DFT results

With r2SCAN meta-GGA, we obtain for tetragonal cesium lead bromide CsPbBr₃ (space group P4/mbm) a volume of 40.7 Å³/atom. In experiments on CsPbBr3 (Pnma), the volume is 39.66 Å³/atom (293 K, diffraction).
Calculations on a ruthenium-on-rhodium substitution (next to 6 Rh and 6 Sn) in orthorhombic intermetallic Rh₅Sn₃ (space group Cmmm) (1 in 20) with GGA-PBEsol yield a D(E) averaged from about 0.4 eV below to about 0.4 eV above EF of 0.583 states/eV per atom.
With r2SCAN meta-GGA, we obtain for the (010) orthorhombic Pt₅NiGeSi₂ surface (space group Amm2) (17.3 Å film) a D(E) averaged from about 0.2 eV below to about 0.2 eV above EF of 0.237 states/eV per atom.
With r2SCAN meta-GGA, we obtain for the (001) orthorhombic iron antimonide FeSb₂ surface (space group Pnnm) (4.7 Å film) a spin polarisation near the Fermi level of -42.73 % and a maximum local spin moment of 2.422 μB.
Calculations on the (101̄0) hexagonal intermetallic ScNiAl surface (space group P6̄2m) (17.7 Å film) with GGA-PBEsol yield a work function φ of 3.61 eV.
With HSE06 hybrid DFT, we obtain for the (100) orthorhombic iron boride Fe₅B₂ surface (space group Cmmm) (4.3 Å film) a D(E) averaged from about 0.2 eV below to about 0.2 eV above EF of 0.176 states/eV per atom, a spin polarisation near the Fermi level of -3.75 % and a maximum local spin moment of 3.265 μB.
Calculations on a neutral vacancy on the platinum sublattice (14-fold site) in tetragonal magnesium platinum boride Mg₂Pt₆B (space group P4/mmm) (36-atom cell, from the pure elements) with SevenNet-0 (machine-learned potential) yield a ΔEf of 0.57 eV.
Calculations on a slab model of the (101̄0) surface of calcium gold antimonide Ca₂Au₆Sb (about 11 Å thick (on the ordered crystal's own axes), with Cu for the outermost Au) with GGA-PBEsol yield a D(E) averaged from about 0.2 eV below to about 0.2 eV above EF of 0.377 states/eV per atom.